According to PBE+D3(BJ), a sheet of BiSbS₃ (C2/m, No. 12) (layer count 1) has an electron affinity χ of 4.86 eV.
According to r²SCAN, Va_Cd⁰ in Na₂CdPb (F-43m, No. 216) (supercell size: 32 atoms) has an average outward relaxation of the first-neighbor shell around the defect of -0.239 angstrom and a max. displacement of host atoms of 0.476 angstrom.
At the MACE-MPA-0 (machine-learned potential) level, delta-titanium(II) hydride shows a V/N of 7.1 A^3/atom. When it is measured, the volume is 7.42 Å³/atom (diffraction).
According to HSE, a sheet of Hf3Se5Te has a theoretical band gap of 0.85 eV.
At the LDA level, the thortveitite-type cadmium diarsenate (110) surface (16.4 Å thick film) shows an E_vac − E_VBM of 7.54 eV.
At the GGA-PBEsol level, Ta₂WMo₂ (Fmmm, No. 69) shows a cell parameter a of 3.185 angstrom, a unit-cell edge length b of 4.556 angstrom, a length of lattice vector c of 22.37 angstrom, a D_calc of 15.10 g/cm³, an average distance from each atom to its closest neighbor of 2.724 angstrom and a shortest interatomic distance of 2.667 angstrom.
According to PET-OMat-S (machine-learned potential), Hf₂Nb₃CN₄ (Cm, No. 8) has a V/N of 11.5 A^3/atom.
At the r²SCAN level, Tiᵢ⁰ in Hf₂ZrTiO₈ (Pm, No. 6) (pure-element reservoirs, 24-atom supercell) (remark: doubtful: it includes the strain energy of another functional's geometry) shows an E_f of 3.04 eV.
According to PET-MAD-S 1.6 (machine-learned potential), IrPtCu₂Al₈ (P422, No. 89) has a V/N of 15.3 A^3/atom.
At the GGA-PBE level, TiMo₃Al₃ (R3, No. 146) shows a near-Fermi-level density of states (DOS, window half-width ≈ 0.4 eV) of 0.798 states/eV per atom.
According to GGA-PBEsol, Zr_Mn⁰ in C15 ZrMn₂ (supercell size: 24 atoms) has a near-Fermi-level density of states (DOS, window half-width ≈ 0.4 eV) of 1.220 states/eV per atom, a spin polarisation near the Fermi level of 16.60 %, a cell spin magnetic moment of 7.6 μB and a maximum local spin moment of 0.796 μB.
According to PBE+D3(BJ), a sheet of MnBi₂Se₂Te₂ (R-3m, No. 166) (layer count 1) has an E_vac − E_VBM of 4.67 eV.
At the LDA level, C_N in cubic trisilicon tetranitride (3.12% C doping) shows a cell spin magnetic moment of 1 μB and a maximum local spin moment of 0.160 μB.
At the PBE0@PBE level, the (10-11) surface of Li2SnN2 (P-3m1) (5.1 Å film) shows an electron affinity χ of 2.27 eV.
At the GGA-PBE level, the B1 strontium monoxide (001) surface (7.8 Å thick film) shows a γ_surf of 0.52 J/m².
At the r²SCAN level, In_Al⁰ in ScIn₂AlN₄ (Cmmm, No. 65) (supercell size: 32 atoms) shows a theoretical width of the largest electronic gap close to EF of 1.613 eV and a theoretical E_gap (HOMO-LUMO) of 1.613 eV.
At the GGA-PBE level, Si_Ge⁰ (site 2 of 2) in GeSi₂C₂Sn (P3m1, No. 156) (supercell size: 36 atoms) shows a near-Fermi-level density of states (DOS, window half-width ≈ 0.4 eV) of 0.114 states/eV per atom.
At the MACE-MPA-0 (machine-learned potential) level, InGaAl₂O₆ (Cm, No. 8) shows a bulk elastic modulus of 152 GPa.
According to GGA-PBEsol, Si5Ge2Sn3 (Cm) has an average distance between Si and its 4 nearest neighbours of 2.449 angstrom.
According to MACE-MPA-0 (machine-learned potential), MnCoSeTe (P3m1, No. 156) has a c44 of 34.47 GPa, a Poisson's ratio (Voigt–Reuss–Hill average) of 0.309, a polycrystalline longitudinal sound velocity of 3.744 km s⁻¹, a polycrystalline transverse sound velocity of 1.968 km s⁻¹ and a Debye temperature (elastic) of 247.0 K.
According to GGA-PBEsol, the (11-20) surface of Ca2SeTe (R3m) (7.1 Å film) has an electron affinity χ of 2.71 eV.
According to revPBE, a (111) film of AlCu₃ (roughly 8 angstroms thick) (remark: doubtful) has a near-Fermi-level density of states (DOS, window half-width ≈ 0.2 eV) of 0.387 states/eV per atom.
At the GGA-PBEsol level, KBi₂ (I4₁/amd, No. 141) (remark: doubtful) shows a near-Fermi-level density of states (DOS, window half-width ≈ 0.4 eV) of 0.461 states/eV per atom.
According to PBE+D3(BJ), Nb_Mo (next to 6 Se) in Mo₂SSe₃ (P3m1, No. 156) (substituted fraction x = 1/8) (remark: doubtful) has a cell spin magnetic moment of 0.453 μB and a maximum local spin moment of 0.081 μB.
According to GGA-PBEsol, KTlTiF₆ (P3m1, No. 156) has a one-third of the trace of the high-frequency dielectric tensor of 2.796, a zero-frequency electronic refractive index (directional average) of 1.672 and a ne − no of -0.038.
At the HSE level, the (100) surface of ZrTiO4 (Pmn21) (7.8 Å film) shows a theoretical band gap of 5.52 eV. As measured, bulk ZrTiO4 (alloy, Pbcn) has a band gap of 3.65 eV (diffuse reflectance at room temperature).
According to GGA-PBE, a neutral Si interstitial in Co4NiSi10 (C2/m) (45-atom cell, from the pure elements) has an E_f of 2.50 eV.
At the GGA-PBEsol level, the wurtzite magnesium monoxide (10-10) surface (P6₃mc, No. 186) (5.7 Å thick film) shows an E_vac − E_VBM of 5.62 eV. When MgO (Fm-3m) is measured, the ionisation energy is 6.7 eV (MIES).
At the LDA level, the antifluorite dipotassium selenide (111) surface (4.3 Å thick film) shows a γ_surf of 0.22 J/m².
At the HSE06@PBE level, the GeSi₃ (100) surface (P2/m, No. 10) (slab thickness 12.8 Å, H-passivated) shows an electron affinity χ of 3.53 eV.
At the GGA-PBEsol level, a sheet of Cr₂Br₃Cl₃ (remark: doubtful) shows an electron affinity χ of 4.63 eV.
According to revPBE+D3(BJ), a neutral As vacancy in In2PAs (P-4m2) (32-atom cell, from the pure elements) (remark: doubtful: it includes the strain energy of another functional's geometry) has an E_f of 2.36 eV.